Formula & Symmetry & Case & Functional & Remark & Calculated smallest direct gap [eV] & experiment \\
\hline
Sn$_{2}$GeSi & No. 160 & (11$\bar{2}$0) surface, 6.4 Å film, hydrogen-capped & HSE & - & 2.063 & - \\
KYF4 & R-3m & (11-20) surface, 6.0 Å film & PBE0 & - & 8.941 & - \\
TiSSe & No. 186 & nanosheet, 4 layers & LDA & doubtful: the gap is so narrow that the bands may be crossed or inverted & 0.545 & - \\
Janus SnSSe & P3m1 & sheet, 3 layers & HSE06@PBE & - & 1.686 & - \\
platinum tin sulfide (PtSnS) & No. 198 & (001) surface, 6.1 Å film & GGA-PBE & - & 0.891 & - \\
MgPbO2 & P4mm & sheet, 1 layer & HSE06@PBE & - & 3.135 & - \\
Al$_{2}$InSbAs$_{2}$ & No. 44 & - & PBEsol+D3(BJ) & - & 0.375 & - \\
scheelite-type calcium tungstate & - & (001) surface, 8.6 Å film & HSE06@PBE & - & 5.798 & - \\
hafnium zirconium titanium selenide (HfZr$_{2}$TiSe$_{8}$) & No. 10 & nanosheet, 2 layers & LDA & doubtful: the gap is so narrow that the bands may be crossed or inverted & 0.122 & - \\
AlBN2 & Cm & (010) surface, 4.0 Å film & HSE06@PBE & - & 2.537 & - \\
HfO2 & - & (001) film, about 8 Å thick, with Se for the outermost O & HSE & - & 2.132 & - \\
titanium palladium silicide (TiPdSi) & No. 216 & (110) surface, 10.3 Å film & HSE03 & doubtful: the step to a band edge, which was taken from another method's bands, may not hold here & 0.543 & - \\
lithium iodide & - & (110)-cut slab, about 11 Å thick, with H for the outermost I & HSE06@PBE & - & 3.491 & - \\
Zn$_{5}$S$_{3}$Se$_{2}$ & No. 5 & (100) surface, 4.3 Å film & GGA-PBEsol & - & 2.180 & - \\
Cd$_{2}$MgSeTe$_{2}$ & No. 8 & (010) surface, 6.7 Å film & GGA-PBEsol & - & 1.830 & - \\
Ga$_{3}$PAs$_{2}$ & No. 186 & (10$\bar{1}$0) surface, 10.2 Å film & HSE06@PBE & - & 1.697 & - \\
monoclinic zirconia & No. 14 & (010) surface, 10.4 Å film & HSE06@PBE & - & 3.465 & bulk ZrO2 (monoclinic, P21/c): smallest direct gap 5.3 eV (electron energy loss spectroscopy) \\
BiSbSeTe$_{2}$ & No. 160 & nanosheet, 2 layers & HSE & - & 0.853 & - \\
cubic zirconium oxysulfide & - & (001) surface, 8.5 Å film & LDA & - & 2.119 & - \\
hexagonal diamond (carbon) & - & - & r²SCAN & - & 5.175 & C (diamond, Fd-3m): smallest direct gap 7.4 eV (298 K) \\
Cd3Br4Cl2 & P-1 & - & HSE06@PBE & - & 4.225 & - \\
Mg5CdO6 & C2/m & (100) surface, 9.2 Å film & PBE+D3 & - & 0.955 & - \\
MoSSe & Pnma & sheet, 3 layers & HSE06@PBE & - & 1.900 & - \\
InGaAsBi & No. 160 & (11$\bar{2}$0) surface, 8.8 Å film & r²SCAN & - & 0.816 & - \\